Calculated properties

According to SOGGA11-X, antimony sesquioxide (P63mc) has a calculated band gap of 3.2 eV. Experiment gives Sb2O3 (phase not stated) a band gap of 4.2 eV.

According to MACE-MPA-0 (machine-learned potential), Co3PtY4 (P4/mmm) (remark: without LO-TO splitting) has a highest zone-center phonon of 173 cm-1.

According to rev-vdW-DF2, PtS2Se2Sn (Pm) has a volume of 23 Å³/atom.

According to optB88-vdW, La2Pd2Tl (P4/mbm) (P = 4.5 GPa) (remark: doubtful) has a density of states within about 0.2 eV of the Fermi level of 0.539 states/eV per atom.

At the r²SCAN level, ZrTe (P63mc) shows a density of 6.312 g/cm³, a mean distance to the nearest neighbour of 2.858 Å, a lattice constant a of 3.748 Å, a lattice constant c of 9.466 Å and a shortest distance from Zr to another atom of 2.858 Å.

According to HSE, AgI4Li3 (Pc) has a calculated band gap of 4.1 eV.

According to HSE12s, NbCo3B2 (P6/mmm) has a calculated band gap of 0.0 eV.

At the PBEsol+D3(BJ) level, rock-salt potassium hydride shows a calculated band gap of 3.2 eV.

According to PET-OMAD-S (machine-learned potential), BeCd2SSe2 (Imm2) has a shear modulus (Hill average) of 21.09 GPa, a Young's modulus (Hill average) of 56.80 GPa, a Poisson's ratio (Hill average) of 0.346, a longitudinal speed of sound in a polycrystal of 4.178 km/s, a transverse speed of sound in a polycrystal of 2.025 km/s and an elastic Debye temperature of 238.9 K.

At the PET-OMat-S (machine-learned potential) level, Cl2F12KRb (R-3) ((11-20) in-plane biaxial strain of +2%) shows a volume of 16 Å³/atom.

At the GGA-PBEsol level, cubic double perovskite barium magnesium tungstate shows a volume of 13 Å³/atom. Experiment gives Ba2MgWO6 (Fm-3m) a volume of 13.32 Å³/atom (diffraction).

According to HSE06@PBE, double perovskite Ba2CdWO6 (Fm-3m) (at 3 GPa) has a calculated smallest direct gap of 5.116 eV.

At the GGA-PBEsol level, BaFeLaO6Ta (I-4) shows a magnetic moment of 0.4 μB/atom.

At the AM05 level, Mo5Ti (P-3m1) shows a density of states within about 0.2 eV of the Fermi level of 0.533 states/eV per atom.

At the MVS level, L12 TiCo3 (Pm-3m) (-1.5% biaxial strain in the (110) plane) (remark: doubtful) shows a magnetic moment of 0.7 μB/atom.

At the GGA-PBEsol level, Cd2MgY2Zn2 (P1) shows a formation energy of -0.3 eV/atom.

According to GGA-PBEsol, NaPRb2 (P63/mmc) (remark: without LO-TO splitting) has a highest zone-center phonon of 169 cm-1.

At the r²SCAN level, CdHg2S2Se (Cmc21) shows a volume of 27 Å³/atom.

According to vdW-DF3-opt2, CaN6 (P21/m) has a volume of 13 Å³/atom.

At the rev-vdW-DF2 level, BrCClY2 (Cm) (Cm configuration) shows an energy relative to the P1 order of 0.000 meV/atom.

At the PET-MAD-S 1.6+D3(BJ) (machine-learned potential) level, C6H5IN2 (P-1) shows a bulk modulus of 12 GPa.

According to DSH, Ca2ZrO4 (I4/mmm) has a calculated band gap of 5.9 eV.

According to mBJ, silver gallium ditelluride (P-4m2) has a median energy of the optical transitions of 4.178 eV.

At the PET-OMat-S (machine-learned potential) level, zinc titanium nitride (P3m1) shows a volume of 11 Å³/atom.